Simulation summary

At the PET-MAD-S 1.6 (machine-learned potential) level, Pt2Ni2CuRu3 (Fmmm) (-2% biaxial strain in the (001) plane) shows a ΔE vs. the undeformed cell of 11.45 meV atom⁻¹ and an average of the two in-plane principal stresses (tension taken as positive) of -7.454 GPa. At the HSE06 level, V7Mo (I4/mmm) shows a lowest q = 0 optical phonon frequency ν_opt (minus sign if imaginary) of 129.7 1/cm. According to PBEsol, HfTi3Ge2C6 (P3m1) has a bulk elastic modulus of 167 GPa. According to PBEsol, L12 Cu3Ag (Pm-3m) has an electrical resistivity at 300 K of 2.5 micro-ohm cm. At the r2SCAN level, InO (I4/mmm) (at 8 GPa) shows a mean atomic volume of 17.1 Å3/atom. At the r2SCAN level, Na2LiTaS4 (P-42m) (+1% uniaxial strain along [100]) (remark: without LO-TO splitting) shows a maximum zone-center phonon frequency (no LO-TO splitting) of 443 1/cm. At the mBEEF level, Rb2CaCl2Br2 (I4/mmm) shows a heat of formation of -2.37 eV per atom. According to PET-OMat-S (machine-learned potential), Sc5TiIn2N2 (I4/mmm) has a polycrystalline shear modulus in the Voigt-Reuss-Hill approximation of 81.20 GPa, a Young's modulus (Voigt–Reuss–Hill average) of 195.5 GPa, a highest Γ-point phonon frequency of the simulation cell of 490.8 1/cm, a ΔE_mix vs. Pm-3m Ti3InN and Pm-3m Sc3InN of 18.32 meV atom⁻¹, a polycrystalline Poisson's ratio ν (Hill average) of 0.204 and a polycrystalline longitudinal elastic wave velocity v_l of 6.560 km/s. According to HSE06, K2HfTaO6 (Fm-3m) has a heat of formation of -2.58 eV per atom. At the HSE06 level, AgAlSeTe (I212121) shows a theoretical bandgap energy of 2.06 eV. At the HLE16 level, InGa5Al2Sb8 (R3m) shows a theoretical bandgap energy of 0.00 eV. At the sX-LDA level, Cd4S2TeSe (I-4m2) shows a density of states within about 0.4 eV of the Fermi energy of 0.173 states/eV per atom. According to PBEsol, hexagonal close-packed Ni has a lowest q = 0 optical phonon frequency ν_opt (minus sign if imaginary) of 143.0 1/cm. At the DD-RSH-CAM level, Ca5B3O9F (Cm) shows a theoretical minimum vertical band gap of 8.446 eV. At the r2SCAN level, α-Si3N4 (P31c) (+4.5% biaxial strain in the (11-20) plane, other dimensions held) (remark: without LO-TO splitting) shows a maximum zone-center phonon frequency (no LO-TO splitting) of 951 1/cm. In the lab, unstrained Si3N4 (P31c) shows a highest zone-centre phonon of 1034 cm⁻¹ (powder, Raman spectroscopy at room temperature). According to r2SCAN+SOC, Mg3RhGa2 (Immm) (+1% uniaxial strain along [100]) has a theoretical bandgap energy of 0.00 eV. According to RS-DDH, elpasolite Cs2NaLuCl6 has a theoretical bandgap energy of 8.26 eV. According to HSE06, SrO2 (Cmcm) (-3% uniaxial strain along [100]) has a theoretical bandgap energy of 4.46 eV. According to r2SCAN, Cd4SeTe3 (Pm) (-0.5% biaxial strain in the (001) plane) has a lowest q = 0 optical phonon frequency ν_opt (minus sign if imaginary) of 27.60 1/cm. At the HSE06 level, CuSnF6 (P-1) (remark: without LO-TO splitting) shows a maximum zone-center phonon frequency (no LO-TO splitting) of 636 1/cm. At the PET-OMat-S (machine-learned potential) level, Fe2Se3 (R-3c) (remark: without LO-TO splitting) shows a maximum zone-center phonon frequency (no LO-TO splitting) of 279 1/cm. According to r2SCAN, Cd7S2Se2Te3 (C2/m) has a mean atomic volume of 24.5 Å3/atom. At the PBEsol level, NaSr2AcTe2Se2 (P2/m) (+3% uniaxial strain along [010], other dimensions held) shows a theoretical bandgap energy of 1.26 eV. At the LDA level, LiHfRhSn (F-43m) shows a theoretical minimum vertical band gap of 1.970 eV. At the BEEF-vdW level, BaMgO2 (P3121) shows a heat of formation of -2.70 eV per atom. At the PET-MAD-S 1.6 (machine-learned potential) level, Zr3CuAu2Ga3Sn3 (P-1) (-1% biaxial strain in the (010) plane) shows a ΔE vs. the undeformed cell of 2.161 meV atom⁻¹ and an average of the two in-plane principal stresses (tension taken as positive) of -1.830 GPa. According to HSE06, omega-Ta has a theoretical bandgap energy of 0.00 eV. Experimentally, Ta (Im-3m) has a band gap of 0 eV (a metal, no gap). At the PBEsol level, W4C3 (I4/mmm) shows a bulk elastic modulus of 366 GPa. According to r2SCAN, La2Te3 (R-3c) (remark: without LO-TO splitting) has a maximum zone-center phonon frequency (no LO-TO splitting) of 137 1/cm. At the PBEsol+D3 level, Cu2HgSiSe4 (I-42m) shows a heat of formation of -0.21 eV per atom. According to HSE06, GaVO4 (Cmcm) has a theoretical minimum vertical band gap of 4.845 eV. According to BLYP, Mn2B (I4/mcm) has a mean atomic volume of 9.1 Å3/atom. When it is measured, the volume is 9.29 Å³/atom (diffraction).